DFT results

formula  symmetry  method  shear modulus [GPa]  Young's modulus [GPa]  expt.
tetragonal Sn2PdNiZr2  P-4m2  r2SCAN  70  178  -
tetragonal ordered MoGe0.125Si1.875  P4mm  r2SCAN  193  446  -
tetragonal PbSi9O20  I-4  r2SCAN  24  55  -
hexagonal BiPt2Sb  P-6m2  r2SCAN+rVV10  32  88  -
tetragonal YCaO2  P4/mmm  r2SCAN  90  221  -
orthorhombic ordered LiTa0.5Nb0.5O2  Amm2  r2SCAN+rVV10  119  292  -
TiTa2Au  P4/nmm  r2SCAN  53  145  -
monoclinic HgCu2GeTeSe3  Cm  r2SCAN+rVV10  23  62  -
trigonal ordered Hf0.5Ti2.5C2N  P3m1  r2SCAN  206  491  -
monoclinic cupric oxide  -  r2SCAN+U+rVV10  35  97  shear modulus 47 GPa (polycrystal, measured elastic data extrapolated to full density), Young's modulus 125 GPa (polycrystal, measured elastic data extrapolated to full density)
Mo3AlB8  P6/mmm  r2SCAN  153  390  -
monoclinic Zn5Cd2I12  P21/m  r2SCAN+rVV10  8  21  -
tetragonal Zn27Li4TeO32  P-4  r2SCAN  36  99  -
cubic aluminum phosphide  -  r2SCAN  52  130  -
trigonal Ti4CuTe8  P3m1  r2SCAN  19  48  -
rutile molybdenum dioxide  -  r2SCAN+U  99  263  -
tetragonal Pb2GaCu  I4/mcm  r2SCAN  15  41  -
tetragonal AgCuIr2Y4  P4/mmm  r2SCAN  37  100  -
hexagonal Au3Zr6C4  P63/mmc  r2SCAN  80  207  -
triclinic ordered NaAlSiTeSe2.5S0.5  P1  r2SCAN+rVV10  11  28  -
monoclinic Sn3Nb3Ti9C8As3  Pm  PBEsol  50  134  -
rhombohedral GaSrPO  R3m  r2SCAN+rVV10  39  99  -
monoclinic V2TiO7  C2/c  r2SCAN+U+rVV10  85  217  -
orthorhombic Be3ZnSe4  Pmn21  r2SCAN+rVV10  48  118  -